1. tetragonal AlVO<sub>4</sub> (space group I-4m2, No. 119), point defect Zn<sub>Al</sub>, 1 in every 5 substituted: DFT (PBE) lattice constant a 3.720 Å, lattice parameter c 9.332 Å, ⟨d<sub>NN</sub>⟩ (dopant site, 6-fold coordination) 2.088 Å, volumetric strain based on volume per atom 3.231 %
2. orthorhombic GeSiO<sub>4</sub> (space group Cmmm, No. 65), (010) surface, thickness t = 6.1 Å: WC ionization energy 7.96 eV
3. hexagonal PrHg<sub>2</sub> (space group P6/mmm, No. 191): DFT (PBE) (remark: not the ground state) volume 25.8 Å³/atom
4. NbVO5 (space group Cm), (010) surface, 9.3 Å film: RPBE ionization energy 6.33 eV
5. tetragonal HfTi<sub>2</sub>ZrO<sub>8</sub> (space group P422, No. 89): PBEsol+U calculated energy band gap 3.24 eV
6. orthorhombic LaAu (space group Cmcm, No. 63), (010) surface, thickness t = 17.0 Å: DFT (PBEsol) nearest-neighbor distance averaged over all atoms 3.092 Å, slab thickness between the outermost nuclei 14.40 Å, minimum interatomic distance 3.024 Å
7. 2H-WS<sub>2</sub> (space group P6<sub>3</sub>/mmc, No. 194), ultrathin sheet, 1 monolayer: LDA (VWN) calculated direct band gap 1.872 eV; vs lab value: bulk WS2 (P63/mmc): smallest direct gap = 1.97 eV (spectroscopic ellipsometry)
8. tetragonal LiFeAs (space group P4/nmm, No. 129): DFT (PBE) (remark: doubtful) average DOS within approximately ±0.4 eV of the Fermi level 0.608 states/eV per atom
9. hexagonal ScTe (space group P6<sub>3</sub>/mmc, No. 194), point defect Y<sub>Sc</sub>, 25% Y doping: DFT (PBEsol) average DOS within approximately ±0.4 eV of the Fermi level 0.535 states/eV per atom
10. monoclinic BiSbS<sub>3</sub> (space group Cm, No. 8), ultrathin sheet, 1 monolayer: PBE+D3(BJ) electron band mass 0.28 m0
11. gamma-TiCu (space group P4/nmm), (001) surface, 17.5 Å film: DFT (r2SCAN) average DOS within approximately ±0.2 eV of the Fermi level 0.878 states/eV per atom
12. triclinic Cd<sub>6</sub>ZnS<sub>7</sub> (space group P1, No. 1), neutral point defect S<sub>i</sub>, periodic cell with 28 atoms: DFT (PBEsol) largest displacement magnitude among host-lattice atoms 1.119 Å